At the HSE level, orthorhombic CsKPdBr₄ [No. 47] (+4.5% shear strain between [100] and [010]) shows a computed minimum direct energy gap of 2.573 eV.
According to rSCAN, GaAlN2 [R3m] (+1.5% uniaxial strain along [11-20], other dimensions held) has a computed minimum direct energy gap of 3.074 eV.
At the HSE level, triclinic Ag₃VO₄ [No. 2] (+2% biaxial strain in the (001) plane) shows a computed minimum direct energy gap of 2.472 eV.
Measurements on ZnO (P63mc) find a band gap of 3.37 eV (powder, 10 K, photoluminescence). According to PBE+D3(BJ), wurtzite ZnO [P63mc] has a computed minimum direct energy gap of 0.766 eV.
According to HSE03, AlI3O9 [P63] has a computed minimum direct energy gap of 4.367 eV.
According to HSE, trigonal MgCdHgS₃ [No. 156] has a computed minimum direct energy gap of 1.776 eV.
At the PBE0 level, monoclinic YScSi₂O₇ [No. 5] shows a computed minimum direct energy gap of 7.582 eV.
At the PBE+D3(BJ) level, monoclinic ordered Hf₀.₇₅Zr₀.₂₅Se₂ [No. 12] (+2% biaxial strain in the (100) plane, other dimensions held) shows a computed minimum direct energy gap of 0.461 eV.
At the vdW-DF-cx level, monoclinic TaNbO₅ [No. 6] (-1.5% uniaxial strain along [001]) shows a computed minimum direct energy gap of 2.462 eV.
According to HSE, LaScCr2O6 [R3] (at 5 GPa) has a computed minimum direct energy gap of 4.540 eV and a maximum spin magnetic moment on a single atom of 2.796 Bohr magnetons.
According to DFT-LDA, cubic TlCaCl₃ [No. 221] (on the lattice of CsCaCl3) has a computed minimum direct energy gap of 4.039 eV.
According to AM05, trigonal Y₂O₂Se [No. 164] has a computed minimum direct energy gap of 2.465 eV.
Experimentally, unstrained Si3N4 (cubic spinel, Fd-3m) has a band gap of 4.8 eV (powder, soft X-ray absorption and emission spectroscopy). According to HSE06@PBE, beta-Si3N4 [P63/m] (+1.5% uniaxial strain along [0001]) has a computed minimum direct energy gap of 5.806 eV.
At the HSEsol level, Pb2SnTiO6 [P4mm] (+2% biaxial strain in the (001) plane) shows a computed minimum direct energy gap of 3.425 eV.
Measurements on unstrained TiO2 (rutile, P42/mnm) find a smallest direct gap of 3.2 eV. According to GW (G₀W₀@PBE), rutile TiO2 [P42/mnm] (-0.75% biaxial strain in the (001) plane) has a computed minimum direct energy gap of 3.242 eV.
At the HSE06@PBE level, trigonal ordered Cd₀.₅Mg₀.₅Te [No. 156] (-0.8% biaxial strain in the (0001) plane) shows a computed minimum direct energy gap of 2.132 eV.
According to MS2, InAsO4 [P3121] has a computed minimum direct energy gap of 2.895 eV.
According to DFT-LDA, trigonal Ge₂Sc₂Te₅ [No. 164] (-2.4% biaxial strain in the (0001) plane) has a computed minimum direct energy gap of 0.855 eV.
In experiments on unstrained SiO2 (P42/mnm), the optical gap is 8.75 eV (single crystal, 290 K, optical absorption threshold). At the LDA (VWN) level, stishovite (SiO2) [P42/mnm] (+1.5% uniaxial strain along [110]) shows a computed minimum direct energy gap of 5.208 eV.
At the r²SCAN level, tetragonal CuAgAl₂Se₄ [No. 82] (-1% biaxial strain in the (001) plane) shows a computed minimum direct energy gap of 1.502 eV.
According to r2SCAN0, trigonal ScSnGeSbSe₅ [No. 156] (-1% biaxial strain in the (0001) plane) has a computed minimum direct energy gap of 1.621 eV.
At the HSE level, rhombohedral ZrSi₅N₈ [No. 166] shows a computed minimum direct energy gap of 2.911 eV.
According to GGA-PBEsol, rhombohedral ordered Hf₀.₅Zr₀.₅O₂ [No. 166] (at 8 GPa) has a computed minimum direct energy gap of 3.760 eV.
According to GGA-PBEsol, monoclinic BaSnN₂C₂S₂Cl₂ [No. 6] has a computed minimum direct energy gap of 2.732 eV.
Measurements on PbS (Fm-3m) find a smallest direct gap of 0.41 eV (rocksalt, 300 K). At the MS2 level, galena (PbS) [Fm-3m] shows a computed minimum direct energy gap of 0.476 eV.
At the r2SCAN0 level, trigonal ordered Hg₀.₅Zn₀.₅Se [No. 156] (at 1 GPa) shows a computed minimum direct energy gap of 1.223 eV.
At the HSE level, TaNb3N4 [C2] shows a computed minimum direct energy gap of 1.167 eV.
In the lab, unstrained W0.5Mo0.5Se2 (alloy, P63/mmc) shows a smallest direct gap of 1.56 eV (optical absorption at room temperature). According to HSE, hexagonal ordered W₀.₅Mo₀.₅Se₂ [No. 187] (+2.4% biaxial strain in the (0001) plane) has a computed minimum direct energy gap of 1.568 eV.
In the lab, Ta2O5 (Amm2) shows a band gap of 4.0 eV (powder, diffuse reflectance). At the GGA-PBEsol level, tetragonal Ta₂O₅ [No. 139] shows a computed minimum direct energy gap of 1.613 eV.
As measured, WO3 (P21/c) has a smallest direct gap of 3.5 eV (direct optical gap, photoelectrochemical). According to HSE, WO3 [P4/nmm] has a computed minimum direct energy gap of 1.660 eV.
At the HSE06@PBE level, monoclinic Al₄PAsSb₂ [No. 8] (+2% biaxial strain in the (100) plane, other dimensions held) shows a computed minimum direct energy gap of 0.915 eV.
According to HSE06+D3(BJ), rhombohedral Al₄PAs₂Sb [No. 160] has a computed minimum direct energy gap of 1.400 eV.